| compound | space group | system | method | remark | net moment [μB/atom] | observed |
|---|---|---|---|---|---|---|
| σ-Ni2P2O7 | P21/c | - | HISS | not the ground state | 0.36 | - |
| hafnium vanadium tin sulfide Hf2VSnS8 | P2/m | - | rVV10 | - | 0.08 | - |
| CuMoO4 | Cmcm | (110) surface, 14.4 Å film | PBEsol | - | 0.23 | - |
| Mn3Ni2Re3Si8Y4 | I-42m | - | vdW-DF2 | - | 0.30 | - |
| intermetallic TaCo4Ga3 | I4/mmm | - | PBEsol | - | 0.28 | - |
| intermetallic Ti8Mn2Co3Rh3 | I4/mmm | - | r2SCAN | doubtful | 0.22 | - |
| holmium nickel germanide HoNiGe2 | Cmcm | - | PBEsol | - | 0.89 | - |
| niobium manganese sulfide NbMn2S6 | C2/m | two-dimensional structure, 1-layer | rVV10 | - | 0.58 | - |
| ilmenite-type Cl3MnNa(10-11) | - | film 10.8 angstroms in thickness | PBEsol | - | 1.00 | - |
| holmium palladium silicide HoPd2Si2 | I4/mmm | - | SCAN+rVV10 | - | 0.80 | - |
| strontium copper manganese telluride SrCuMnTe3 | P21/m | (0 1 0) face, film 8.3 angstroms in thickness | LDA | - | 0.67 | - |
| intermetallic MnCu3Al6 | P3m1 | - | PBEsol | - | 0.15 | - |
| intermetallic CoPdNi5(11-20) | R3m | film 5.0 angstroms in thickness | vdW-DF-C09 | - | 0.80 | - |
| intermetallic Pt3Ni7(1 1 0) | Pmm2 | film 6.3 angstroms in thickness | r2SCAN | - | 0.75 | - |
| Co2P2O7 | P21/c | (010) surface, 4.8 Å film | PBEsol | not the ground state | 0.55 | - |
| L21 Cu2GdIn(1 1 0) | - | film 9.3 angstroms in thickness | HSE06 | - | 1.87 | - |
| Cl4F2MoNa2 | C2/m | - | TM | - | 0.22 | - |
| HfS2Se2V | Pm | two-dimensional structure, 1-layer | r2SCAN+D3(BJ) | - | 0.18 | - |
| rubidium vanadium selenide Rb2VSe5 | C2 | (0 0 1) face, film 4.9 angstroms in thickness | PBEsol | not the ground state | 0.12 | - |
| yttrium oxide Y2O3 | - | film with its surfaces parallel to the (001) planes, approximately 13 Å thick, with Gd on the outermost Y sites | v2-sregTM | - | 0.70 | - |
| intermetallic CoPtCuAl5 | - | film with its surfaces parallel to the (110) planes, thickness ≈ 8 Å | MS-PBEl | - | 0.07 | - |
| MnGe | P6/mmm | - | r2SCAN | - | 1.10 | MnGe (cubic B20 (FeSi type), P213): saturation moment per atom 1 μB (ceramic, high-field magnetisation) |
| K2AuCoO4 | Amm2 | (010) surface, 8.8 Å film | r2SCAN | - | 0.25 | - |
| uranium silicide USi | Pnma | - | PBEsol+SOC | - | 0.49 | - |